Q: What does r2SCAN give for the chromium manganese arsenide CrMnAs in No. 216?
A: The λ$_{dip}$ (reflectance) is 690 nm and the reflectance at the dip minimum is 33 %.

Task: estimate the r2SCAN result for the Hf-Co-Ga compound Hf$_3$Co$_2$Ga$_4$ in No. 174.
Answer: shortest Co–Ga bond length 2.47 Å, shortest Ga–Ga bond length 2.58 Å and shortest Hf–Co bond length 2.67 Å

Q: What does r2SCAN give for the Y-Zr-In compound Y$_2$ZrIn in No. 123?
A: The resistivity–mean free path product along the worst axis is 38.5 ×10⁻¹⁶ Ω m².

Task: estimate the r2SCAN result for the strontium scandium boride SrScB$_{12}$ in No. 123.
Answer: V/N 10.0 Å³ per atom

Task: estimate the HSE06 result for Ag$_3$O$_8$P$_2$ in No. 1.
Answer: computed E$_g$^dir 1.58 eV

Q: What does r2SCAN give for FGe$_4$Na$_5$Nd$_4$O$_{16}$ in No. 82?
A: The bulk modulus is 92 GPa.

Q: What does r²SCAN shifted to the HSE06 gap give for the barium magnesium copper phosphide Ba$_2$Mg$_2$CuP$_3$ in No. 194?
A: The n$_∞$ is 2.89, the electronic contribution to the dielectric constant is 8.35, the index of refraction at 589 nm is 3.66, the optical anisotropy Δn in the long-wavelength limit is 0.133, the Δn at 589 nm is 0.433 and the threshold energy for direct absorption of 1 per micrometer is 1.81 eV.

Task: estimate the r2SCAN result for the nickel vanadium sulfide NiV$_2$S$_4$ in No. 227.
Answer: net magnetization 0.29 Bohr magnetons per atom

Q: What does r2SCAN give for the Ti-Nb-Pt compound TiNb$_2$Pt in No. 131?
A: The bare conduction-electron plasma energy E$_p$ is 3.45 eV, the minimum unscreened plasma energy over polarizations is 3.09 eV, the lowest plasmon excitation energy is 13.46 eV, the plasmonic figure of merit −ε′/ε″ at 633 nm is 0.26, the solar absorptivity of the opaque material is 34 % and the visible light transmission (VLT) through a 10 nm film is 13 %.

Task: estimate the r2SCAN result for the Y-Sc-Pt compound YScPt in No. 189.
Answer: ε″ (interband, 3 eV) 8.6 and ε″ (interband, 5 eV) 11

Task: estimate the r2SCAN result for the Ba-Rh-Cu compound BaRh$_2$Cu in No. 160.
Answer: bulk modulus 79 GPa

Task: estimate the r2SCAN result for Ta3AuN in Cmcm.
Answer: reflectivity at 450 nm 51 %, reflectivity at 550 nm 51 %, reflectivity at 633 nm 53 % and reflectivity at 650 nm 53 %

Task: estimate the r2SCAN result for TiIr2Ga2 in Pmmn.
Answer: gallium 4p occupation number per atom 2.2 and band center ε_4p − E$_F$ of occupied Ga states -3.77 eV

Task: estimate the r2SCAN result for BCFe$_2$Zr in No. 63.
Answer: EFG tensor eigenvalue V$_{zz}$ for Zr 7.02 ×10²¹ V/m², η$_Q$(Zr) 0.17, Zr quadrupolar coupling constant C$_Q$ (absolute value) 29.9 MHz, highest pure quadrupole resonance frequency of zirconium 8.91 MHz, EFG tensor eigenvalue V$_{zz}$ for Fe 2.92 ×10²¹ V/m² and η$_Q$(Fe) 0.45

Q: What does r²SCAN+rVV10 give for C$_6$H$_{12}$N$_2$O$_8$S$_2$ in No. 2?
A: The V/N is 9.4 Å³ per atom.
In experiments on it, the volume is 9.62 Å³/atom (100 K, diffraction).

Q: What does r2SCAN give for the Mg-Rh-Bi compound Mg$_5$Rh$_6$Bi in No. 65?
A: The shortest Mg–Rh bond length is 2.66 Å and the shortest Rh–Bi bond length is 2.72 Å.